With PET-OMat-S (machine-learned potential), we obtain for Ru4GePb [No. 174] a formation energy of 0.46 eV atom⁻¹.
With DFT (r2SCAN), we obtain for WVN2 [No. 123] (at 2.5 GPa) a density of states N(E) averaged over approximately E_F ± 0.2 eV of 0.694 states/eV per atom.
With DFT-PBE, we obtain for CaIn [No. 221] (-2% uniaxial deformation along [111]) a cell volume per atom of 28.5 Å^3/atom.
With DFT-PBE, we obtain for Mg2CdZnO4 [P4/mmm] a cell volume per atom of 11.1 Å^3/atom.
With MACE-MPA-0 (machine-learned potential), we obtain for NiAs-type PtSn [P63/mmc] (-2% uniaxial strain along [1-100]) a total energy per atom referenced to zero strain of 2.038 meV/atom and a uniaxial stress (tension positive) of -1.552 GPa.
With rigid-ion Morse (force field), we obtain for ZrGeO4 [No. 13] a cell volume per atom of 12.2 Å^3/atom. As measured, ZrGeO4 (I41/a) has a volume of 10.41 Å³/atom (diffraction).
Calculations on HfTi2VO8 [No. 3] with DFT-PBE yield a computed energy gap of 0.00 eV.
Calculations on Ga3Al3NAs5 [No. 6] (-1.2% uniaxial deformation along [001]) with DFT-PBEsol yield a lattice parameter along the a axis of 5.424 Å, a unit-cell edge length b of 3.849 Å, a lattice constant c of 11.59 Å, a ρ_calc of 4.659 g cm⁻³, a mean nearest-neighbour (NN) spacing of 2.267 Å and a minimum distance from Al to its nearest neighbors of 1.920 Å.